Simulation summary

Na2CoCl4 (Pnma); r2SCAN+rVV10; theoretical least direct gap: 2.14 eV
MnF (I4/mmm); r2SCAN+U; theoretical least direct gap: 1.59 eV
CdXe2Br2 (P-3m1); r2SCAN+rVV10; theoretical least direct gap: 3.87 eV
CsFeSnS3 (Fmm2); r2SCAN+rVV10; theoretical least direct gap: 0.77 eV
Cu3SiBS5 (P1); DFT-HSE06; theoretical least direct gap: 2.94 eV
Ag3Co(CN)6 (C2/m); DFT-PBEsol; theoretical least direct gap: 2.65 eV
GaHTe2 (Cc); HSEsol; theoretical least direct gap: 2.18 eV; density: 5.11 g/cm³; energy above competing phases: 93 meV/atom
MgB2ON2 (Cmc2_1); DFT-r2SCAN; theoretical least direct gap: 5.47 eV
rock-salt MgSe (Fm-3m); DFT-PBE; theoretical least direct gap: 2.40 eV; vs experiment: MgSe (zincblende, F-43m): band gap = 4.0 eV
Mg3As2Cl12 (P3); DFT-HSE06; theoretical least direct gap: 5.05 eV
NaAuBr4 (P-1); DFT-HSE06; theoretical least direct gap: 2.26 eV
AgCrSe2 (P6_3mc); DFT-HSE06; theoretical least direct gap: 1.84 eV; vs experiment: AgCrSe2 (R3m): smallest direct gap = 0.84 eV (film, 100 nm, optical absorption edge)
Ca(OH)2·5H2O (P1); DFT-r2SCAN; theoretical least direct gap: 5.26 eV
Na3NbO4 (Pmn21); DFT-HSE06; theoretical least direct gap: 5.77 eV
Fe2GaF3 (C2); r2SCAN+U; theoretical least direct gap: 1.34 eV
CsPt2S3 (R-3m); DFT-HSE06; theoretical least direct gap: 2.20 eV
SrCuSF (P4/nmm); DFT-HSE06; theoretical least direct gap: 2.96 eV; vs experiment: band gap = 3.1 eV
Lu(OH)3 (R3c); DFT-HSE06; theoretical least direct gap: 6.07 eV
EuZnAsF (P4/nmm); DFT-r2SCAN; theoretical least direct gap: 0.29 eV
tetragonal YOF (P4/nmm); DFT-HSE06; theoretical least direct gap: 6.89 eV; vs experiment: YOF (R-3m): band gap = 7.2 eV (powder)
KBaFeH7 (P-421m); DFT-HSE06; theoretical least direct gap: 3.68 eV
Ba2HgWO6 (I4/m); DFT-HSE06; theoretical least direct gap: 3.78 eV; density: 8.38 g/cm³; energy above competing phases: 79 meV/atom
Tb2(O2)3 (R-3c); DFT-HSE06 (remark: 4f levels left out); theoretical least direct gap: 5.81 eV
Na2Be2AsP (P4mm); DFT-r2SCAN; theoretical least direct gap: 1.91 eV